First-principles data

Crystal, Space group, System, Method, Remark, Result, observed
half-Heusler ZrNiGe, F-43m, -, HSE06, -, V/N 16.6 Å³/atom, -
Na3BaHg2, "P6/mmm, no. 191", -, r²SCAN, -, V/N 31.4 Å³/atom, -
NaBiTi2O6, "Pc, no. 7", -, "r2SCAN, at 0 K, by one route", -, Ps 80.7 μC/cm2, "Bi0.5Na0.5TiO3 (alloy, rhombohedral perovskite, R3c): spontaneous polarisation 40 μC/cm² (298 K, approximate)"
HgPb3, "Pm-3m, no. 221", -, r²SCAN, -, V/N 29.4 Å³/atom, -
MnIrS4, "P2_1/c, no. 14", -, r²SCAN, -, V/N 14.2 Å³/atom, -
BaCu, "P6_3/mmc, no. 194", -, r²SCAN, -, theoretical band gap 0.00 eV, -
KSr2Ta3O10, "Amm2, no. 38", -, "a calculation of effective masses (r2SCAN on HSE06's structure, without spin-orbit coupling)", or more, maximum directional electron effective mass 50 m0; effective hole mass mh* along the direction of largest mass 50 m0, -
CsBeBr3, "P6_3/mmc, no. 194", -, HSE06, -, theoretical band gap 5.22 eV, -
BaRhPdAs2, "I-4m2, no. 119", -, GGA-PBEsol, -, V/N 21.2 Å³/atom, -
ScTi2N3, P-3m1, -, GGA-PBEsol, -, ρ(300 K) for 8 nm × 8 nm wire 30.3 uOhm cm, -
YAlGe, P63/mmc, -, r²SCAN, -, magnetic moment 0.00 Bohr magnetons per atom, -
Na2S, P-62m, -, r²SCAN, -, magnetic moment 0.00 Bohr magnetons per atom, -
BaSrNBr, "R-3m, no. 166", -, r²SCAN, -, electronic dielectric constant 4.85, -
BaRh2H7, "Cmmm, no. 65", -, r2SCAN with the coupling to phonons, -, electronic specific heat coefficient γ calculated with r2SCAN 2.62 mJ/(mol K²), -
BiHgSn2F4, "P-1, no. 2", nonmagnetic calculation, r²SCAN, -, V/N 22.0 Å³/atom, -
KCuS, "P4/nmm, no. 129", -, r2SCAN+rVV10, -, density ρ 3.76 g/cm3; cohesive energy 3.47 eV per atom, -
pyrochlore Y2Ge2O7, "Fd-3m, no. 227", -, r²SCAN, -, magnetic moment 0.00 Bohr magnetons per atom, -
BiSI, "Pmmn, no. 59", -, r2SCAN+rVV10, without LO-TO splitting, top zone-centre optical mode 214 cm⁻¹, "BiSI (orthorhombic paraelectric, Pnma): highest zone-centre phonon 285 cm⁻¹ (film, Raman)"
ZnGa2GeO6, "R3, no. 146", -, HSE06, -, V/N 9.6 Å³/atom, -
LiBO2, P21/c, -, r²SCAN, -, total (electronic + ionic) dielectric constant 5.1, -
Rb2NaTlBr6, "Fm-3m, no. 225", -, "r2SCAN+rVV10, averaged at 300 K", -, mean hole effective mass mh* 1.84 m0, -
KPO3, "Pnma, no. 62", gap: G0W0, "the Bethe-Salpeter equation (on r2SCAN's bands, from G0W0's gap)", -, "theoretical optical gap (first bright exciton, based on the G₀W₀ band gap) 7.32 eV", -
BaCuBr3, "Cc, no. 9", -, HSE06, -, theoretical band gap 4.14 eV, -
Mo2B, Cmcm, -, GGA-PBEsol, -, magnetic moment 0.00 Bohr magnetons per atom, -
Rb3Li2Zn2Te7, C2/m, -, r2SCAN+rVV10, -, density ρ 4.82 g/cm3; cohesive energy 2.73 eV per atom; DOS at EF 0.292 per eV per atom, -
LiBeAs, "P4/nmm, no. 129", -, a fit to the RPA's screening (on r2SCAN's bands), -, inverse screening length 1.22 Å⁻¹, -
NaGaO2, "I-42d, no. 122", -, "r2SCAN, of the electrons alone, at long wavelengths", -, index of refraction 1.717; birefringence 0.020, -
Nb2Pt3Sn2Sb, "Imm2, no. 44", -, r²SCAN, -, enthalpy of formation -0.52 eV per atom, -
KMgBi, "P4/nmm, no. 129", -, r²SCAN, -, enthalpy of formation -0.63 eV per atom, -
La2NiCuSn2, "P-6m2, no. 187", -, r²SCAN, -, density ρ 7.08 g/cm3; E_hull (compound itself excluded from the hull) 27 meV/atom; cohesive energy 4.45 eV per atom; DOS at EF 0.67 per eV per atom, -
BaCu2, "P6/mmm, no. 191", -, "r2SCAN, from the optical spectrum", -, Drude plasma frequency 4.12 eV, -
ZrGa2, Fd-3m, -, GGA-PBE, -, magnetic moment 0.00 Bohr magnetons per atom, -